Calculated properties

monoclinic Zn6Mg2Cs2As3P3 in #5, C2 order with 73% unlike pairs by DFT-HSE06 → length of lattice vector a 8.328 Å, b 21.26 Å, lattice parameter c 5.947 Å, ρ_calc 4.520 g cm⁻³, avg. NN distance r_NN 2.631 Å, β (conventional cell) 134.4 °
orthorhombic ScAgHfS4 (scandium silver hafnium sulfide) in #74, -1% uniaxial strain along [010] by DFT-HSE06 → length of lattice vector a 7.530 Å, b 7.530 Å, lattice parameter c 10.79 Å, ρ_calc 4.988 g cm⁻³, avg. NN distance r_NN 2.521 Å, minimum first-shell distance around Hf 2.527 Å
In5P2As3 in I-4m2, -0.8% biaxial strain in the (110) plane by DFT-HSE06 → length of lattice vector a 4.257 Å, lattice parameter c 29.84 Å, ρ_calc 5.286 g cm⁻³, avg. NN distance r_NN 2.594 Å, minimum first-shell distance around P 2.565 Å, largest P–ligand distance in the first coordination shell 2.566 Å
monoclinic ZnN6 (zinc nitride) in #5, +2.4% biaxial strain in the (010) plane by DFT-HSE06 → length of lattice vector a 11.44 Å, b 5.636 Å, lattice parameter c 7.407 Å, ρ_calc 2.314 g cm⁻³, avg. NN distance r_NN 1.281 Å, minimum first-shell distance around N 1.134 Å
monoclinic Hf5PbSe8 (hafnium lead selenide) in #12, +1% biaxial strain in the (100) plane by r2SCAN+rVV10 → length of lattice vector a 28.11 Å, b 3.649 Å, lattice parameter c 6.416 Å, ρ_calc 8.768 g cm⁻³, avg. NN distance r_NN 2.704 Å, minimum first-shell distance around Se 2.630 Å
orthorhombic Si2CN4 in #41 by DFT-HSE06 → length of lattice vector a 5.485 Å, b 13.90 Å, lattice parameter c 4.858 Å, ρ_calc 2.227 g cm⁻³, avg. NN distance r_NN 1.488 Å, minimum first-shell distance around Si 1.689 Å [experiment: a = 5.44, b = 13.58, c = 4.81 Å (powder, diffraction, on the paper's own axes)]
tetragonal GeS2 in #122 by DFT-HSE06 → length of lattice vector a 5.732 Å, lattice parameter c 9.013 Å, ρ_calc 3.068 g cm⁻³, avg. NN distance r_NN 2.226 Å, minimum first-shell distance around S 2.226 Å, largest S–ligand distance in the first coordination shell 2.226 Å [experiment: a = 5.48, c = 9.143 Å (diffraction); GeS2 (orthorhombic, Fdd2): density 2.942 g/cm³ (287 K)]
tetragonal intermetallic LaZn3Al in #107, at 8 GPa by DFT-r2SCAN → length of lattice vector a 4.220 Å, lattice parameter c 10.15 Å, ρ_calc 6.652 g cm⁻³, avg. NN distance r_NN 2.609 Å, minimum first-shell distance around Al 2.437 Å, largest Al–ligand distance in the first coordination shell 2.501 Å
cubic Sr2ScAuO6 (strontium scandium gold oxide) in #225 by DFT-HSE06 → length of lattice vector a 8.022 Å, ρ_calc 6.603 g cm⁻³, avg. NN distance r_NN 2.145 Å, minimum first-shell distance around Sr 2.836 Å, largest Sr–ligand distance in the first coordination shell 2.836 Å
wurtzite-stannite ZnCu2GeSe4, -0.8% biaxial strain in the (100) plane by DFT-r2SCAN → length of lattice vector a 7.900 Å, b 6.779 Å, lattice parameter c 6.451 Å, ρ_calc 5.585 g cm⁻³, avg. NN distance r_NN 2.390 Å, minimum first-shell distance around Cu 2.383 Å [experiment: unstrained ZnCu2GeSe4 (tetragonal): density 5.54 g/cm³]
ReWSeS3, 2D sheet by DFT-r2SCAN → length of lattice vector a 3.182 Å, b 5.626 Å, avg. NN distance r_NN 2.409 Å, vertical height h between the lowest and highest atoms 3.263 Å
monoclinic GaYAg2GeO6 in #5, at 3 GPa by DFT-HSE06 → length of lattice vector a 5.307 Å, b 9.249 Å, lattice parameter c 6.214 Å, ρ_calc 5.959 g cm⁻³, avg. NN distance r_NN 1.975 Å, minimum first-shell distance around Ge 1.866 Å
monoclinic TiSiGe in #13 by DFT-r2SCAN → length of lattice vector a 4.875 Å, b 8.651 Å, lattice parameter c 4.871 Å, ρ_calc 5.520 g cm⁻³, avg. NN distance r_NN 2.542 Å, β (conventional cell) 119.5 °
monoclinic HgCd5S3Te3 in #8, +1.6% biaxial strain in the (001) plane by DFT-HSE06 → length of lattice vector a 16.56 Å, b 4.484 Å, lattice parameter c 10.30 Å, ρ_calc 5.608 g cm⁻³, avg. NN distance r_NN 2.641 Å, minimum first-shell distance around Hg 2.642 Å
orthorhombic CO2 in #60 by HSE06+D3 (remark: doubtful: two programs disagree under rVV10) → length of lattice vector a 4.857 Å, b 6.420 Å
ZnSnBi2 in Pmmn, -1% uniaxial strain along [001] by DFT-r2SCAN → length of lattice vector a 3.437 Å, b 6.090 Å, lattice parameter c 10.49 Å, ρ_calc 9.110 g cm⁻³, avg. NN distance r_NN 2.992 Å, minimum first-shell distance around Zn 2.959 Å